α-sodium aluminate (+2.4% biaxial strain in the (0001) plane) was studied in PBE+D3, where its hole effective mass (harmonic mean over directions) equals 2.093 m_e, its energy relative to the unstrained structure equals 12.91 meV/atom and its avg. in-plane stress (+ = tension) equals 8.625 GPa. cubic cesium lead bromide (Pm$\bar{3}$m, #221) was studied in LAK, where its hole effective mass (harmonic mean over directions) equals 0.220 m_e. When CsPbBr3 (Pnma) is measured, the hole mass is 0.24 m_e (single crystal, angle-resolved photoelectron spectroscopy). monoclinic ordered W$_{0.5}$Mo$_{0.5}$S$_{0.75}$Se$_{1.25}$ (Cm, #8) (-1% biaxial strain in the (100) plane) was studied in r2SCAN+D3(BJ), where its hole effective mass (harmonic mean over directions) equals 0.875 m_e, its energy relative to the unstrained structure equals 3.335 meV/atom and its avg. in-plane stress (+ = tension) equals -2.656 GPa. Within PBE, monoclinic GaAlO$_3$ (gallium aluminum oxide) (Cm, #8) (+0.75% biaxial strain in the (100) plane) is found to have a hole effective mass (harmonic mean over directions) of 3.382 m_e. Within GLLB-SC, zinc-blende aluminum phosphide is found to have a hole effective mass (harmonic mean over directions) of 0.391 m_e. Within r2SCAN+rVV10, tetragonal CaSnO$_2$ (calcium tin oxide) (P4mm, #99) (remark: doubtful) is found to have a hole effective mass (harmonic mean over directions) of 1.129 m_e. trigonal CsAg$_3$O$_2$ (cesium silver oxide) (P$\bar{3}$m1, #164) was studied in PBEsol, where its hole effective mass (harmonic mean over directions) equals 0.747 m_e. Within PW91, monoclinic ordered Sn$_{0.25}$Si$_{0.75}$C (Cm, #8) is found to have a hole effective mass (harmonic mean over directions) of 0.671 m_e. Within LDA, rhombohedral ordered MgGe$_{0.5}$Si$_{0.5}$O$_3$ (R3, #146) is found to have a hole effective mass (harmonic mean over directions) of 2.124 m_e. orthorhombic ordered GaP$_{0.25}$As$_{0.75}$ (Amm2, #38) (+3.6% uniaxial strain along [100]) was studied in PBE (remark: doubtful: the gap is so narrow that the bands may be inverted), where its hole effective mass (harmonic mean over directions) equals 0.158 m_e. monoclinic ordered Mg$_{0.5}$Zn$_{0.5}$O (Cm, #8) (+4.5% uniaxial strain along [010], other dimensions held) was studied in r2SCAN+rVV10, where its hole effective mass (harmonic mean over directions) equals 1.230 m_e. Within WC, trigonal ordered Na$_{0.5}$Li$_{0.5}$S (P3m1, #156) (+1.5% biaxial strain in the (0001) plane) is found to have a hole effective mass (harmonic mean over directions) of 1.345 m_e. Within PBEsol, monoclinic InGa$_3$Al$_2$P$_6$ (indium gallium aluminum phosphide) (Cm, #8) is found to have a hole effective mass (harmonic mean over directions) of 0.315 m_e. Within PBE, monoclinic ordered ZrS$_{0.25}$Se$_{1.75}$ (C2, #5) (remark: doubtful) is found to have a hole effective mass (harmonic mean over directions) of 2.424 m_e. Within PBE, a free-standing 2D crystal of indium monotelluride (on the lattice of InSe) is found to have a hole effective mass (harmonic mean over directions) of 0.206 m_e. Within GLLB-SC, CaC2-type barium peroxide (+2% uniaxial strain along [100], other dimensions held) (remark: doubtful) is found to have a hole effective mass (harmonic mean over directions) of 3.081 m_e. InAl3O6 (R3) was studied in PBEsol, where its hole effective mass (harmonic mean over directions) equals 2.086 m_e. monoclinic WSSe (Cm, #8) (+1.6% biaxial strain in the (100) plane, other dimensions held) was studied in LDA, where its hole effective mass (harmonic mean over directions) equals 0.678 m_e. Within BLYP, trigonal titanium orthosilicate (P$\bar{3}$m1, #164) (on the lattice of GeSiO4) is found to have a hole effective mass (harmonic mean over directions) of 1.116 m_e. Within PBEsol, a free-standing 2D crystal of GePH$_6$F (remark: doubtful) is found to have a hole effective mass (harmonic mean over directions) of 4.932 m_e. Within TPSS, tetragonal Mg$_3$Sn$_2$O$_5$ (magnesium tin oxide) (I4/mmm, #139) is found to have a hole effective mass (harmonic mean over directions) of 0.868 m_e. Within revTPSS, Mg2SnSiAs4 (C2) is found to have a hole effective mass (harmonic mean over directions) of 0.208 m_e. rhombohedral ordered Hg$_{0.2}$Zn$_{0.8}$S (R3m, #160) (+2.4% shear strain between [0001] and [11-20]) was studied in PBE, where its hole effective mass (harmonic mean over directions) equals 0.457 m_e, its energy relative to the unstrained structure equals 0.808 meV/atom and its σ$_{shear}$ equals 0.510 GPa. monoclinic GeSi$_2$O$_6$ (C2, #5) (-0.8% uniaxial strain along [001]) was studied in PBE (remark: doubtful), where its hole effective mass (harmonic mean over directions) equals 3.402 m_e. tetragonal Pb$_2$SnTiO$_6$ (lead tin titanium oxide) (P4mm, #99) was studied in r2SCAN, where its hole effective mass (harmonic mean over directions) equals 0.615 m_e. trigonal ordered Sn$_{0.5}$Ge$_{0.25}$Si$_{0.25}$O$_2$ (P3, #143) was studied in LDA, where its hole effective mass (harmonic mean over directions) equals 2.919 m_e. hexagonal ZrSiC$_2$ (P6$_3$mc, #186) was studied in PBEsol, where its hole effective mass (harmonic mean over directions) equals 0.212 m_e. cubic ordered AlAs$_{0.25}$P$_{0.75}$ (P$\bar{4}$3m, #215) was studied in PBEsol, where its hole effective mass (harmonic mean over directions) equals 0.309 m_e. Within PBE, monoclinic ordered Mg$_{0.375}$Zn$_{0.625}$Te (Pm, #6) is found to have a hole effective mass (harmonic mean over directions) of 0.290 m_e. tetragonal perovskite lead titanate (-1.6% biaxial strain in the (110) plane) was studied in mBJ, where its hole effective mass (harmonic mean over directions) equals 0.556 m_e. Within GLLB-SC, α-LiH$_2$N (at 6 GPa) is found to have a hole effective mass (harmonic mean over directions) of 2.982 m_e. Within WC, trigonal ordered Ga$_{0.75}$Al$_{0.25}$P (P3m1, #156) (+1% uniaxial strain along [0001]) is found to have a hole effective mass (harmonic mean over directions) of 0.278 m_e.